Computed values

Compound & Space group & Case & Theory & Result & experiment \\
\hline
Ru3Sn7 & Im-3m & - & HSE06 & volume 20.4 Å3/atom & volume = 20.46 Å³/atom (293 K, diffraction) \\
rock-salt strontium sulfide & Fm-3m, No. 225 & geometry: r2SCAN-rVV10 & r2SCAN+rVV10 with independent particles and G0W0's gap, at long wavelengths & refractive index (RI) 1.98; linear birefringence 0.000 & refractive index = 2.107 (at 589 nm, tabulated sodium D-line value) \\
6H-perovskite Ba$_{3}$MgSb$_{2}$O$_{9}$ & - & - & r2SCAN+D3 & ΔH$_{f}$ -2.59 eV per atom & - \\
GdCOB & Cm, No. 8 & - & PBE0 & m$_{spin}$(Gd) 6.85 Bohr magnetons & - \\